Lattice constant c: calculated and measured

### Sr2ScO3Cl (P4/nmm)
| source | value | notes |
|---|---|---|
| hybrid DFT (HSE06) | 14.18 Å | calculated |
| DFT (r2SCAN) | 14.12 Å | calculated |
| experiment | 14.111 Å | single crystal, X-ray diffraction |

### Sc2BC2 (I4/mmm)
| source | value | notes |
|---|---|---|
| DFT-PBEsol | 10.6 Å | calculated |
| DFT-PBE | 10.67 Å | calculated |
| DFT (r2SCAN) | 10.67 Å | calculated |
| experiment | 10.674 Å | diffraction |

### LaRu2As2 (I4/mmm)
| source | value | notes |
|---|---|---|
| DFT-PBE | 10.86 Å | calculated |
| DFT (r2SCAN) | 10.96 Å | calculated |
| DFT-PBEsol | 10.51 Å | calculated |
| experiment | 10.59 Å | 295 K, powder X-ray diffraction |
| experiment | 10.59 Å | polycrystal |

### zircon-type GdVO4
| source | value | notes |
|---|---|---|
| optB88-vdW | 6.371 Å | calculated |
| B3LYP | 6.39 Å | calculated |
| DFT (LDA) | 6.236 Å | calculated |
| hybrid DFT (HSE06) | 6.325 Å | calculated |
| r²SCAN+D3 | 6.329 Å | calculated |
| DFT-PBEsol | 6.293 Å | calculated |
| DFT (r2SCAN) | 6.34 Å | calculated |
| PBE0 | 6.325 Å | calculated |
| experiment | 6.356 Å | zircon, X-ray powder diffraction |
| experiment | 6.348 Å | - |
| experiment | 6.35 Å | zircon type, X-ray diffraction |

### LiOsO3 (R-3c)
| source | value | notes |
|---|---|---|
| DFT (r2SCAN) | 13.06 Å | calculated |
| DFT-PBE | 13.22 Å | calculated |
| DFT-PBEsol | 13.01 Å | calculated |
| experiment | 13.224 Å | centrosymmetric R-3c, 300 K, neutron diffraction |
| experiment | 13.211 Å | 300 K, neutron powder diffraction |

### YbMgSn (P-62m)
| source | value | notes |
|---|---|---|
| DFT (r2SCAN) | 4.677 Å | calculated |
| experiment | 4.696 Å | powder X-ray diffraction |

### rhombohedral BaBiO3
| source | value | notes |
|---|---|---|
| DFT (r2SCAN) | 14.96 Å | calculated |
| hybrid DFT (HSE06) | 14.93 Å | calculated |
| DFT-PBEsol | 14.87 Å | calculated |
| experiment | 15.015 Å | diffraction |
| experiment | 15.039 Å | diffraction |

### shandite-type Ni3Sn2S2
| source | value | notes |
|---|---|---|
| DFT-PBEsol | 13.03 Å | calculated |
| DFT-PBE | 13.22 Å | calculated |
| experiment | 13.192 Å | shandite, rhombohedral, 293 K, hexagonal setting, powder XRD |

### wurtzite AlN (P63mc)
| source | value | notes |
|---|---|---|
| DFT-PBEsol | 4.984 Å | calculated |
| PBE0 | 4.967 Å | calculated |
| hybrid DFT (HSE06) | 4.968 Å | calculated |
| rVV10 | 5.04 Å | calculated |
| DFT (LDA) | 4.953 Å | calculated |
| DFT (r2SCAN) | 4.978 Å | calculated |
| r²SCAN-L | 4.983 Å | calculated |
| vdW-DF2 | 5.081 Å | calculated |
| experiment | 4.981 Å | wurtzite |

### BaPt5 (P6/mmm)
| source | value | notes |
|---|---|---|
| DFT-PBE | 4.351 Å | calculated |
| DFT-PBEsol | 4.297 Å | calculated |
| DFT (r2SCAN) | 4.313 Å | calculated |
| experiment | 4.337 Å | CaCu5 type, X-ray powder diffraction |
| experiment | 4.342 Å | CaCu5 type, quenched high-temperature phase |
| experiment | 4.34 Å | quoted from Pearson's handbooks |

### La2Zn17 (R-3m)
| source | value | notes |
|---|---|---|
| DFT-PBE | 13.34 Å | calculated |
| DFT (r2SCAN) | 13.16 Å | calculated |
| DFT-PBEsol | 13.07 Å | calculated |
| experiment | 13.334 Å | diffraction |

### tetragonal MnN
| source | value | notes |
|---|---|---|
| DFT (r2SCAN) | 4.151 Å | calculated |
| experiment | 4.175 Å | synchrotron powder X-ray diffraction |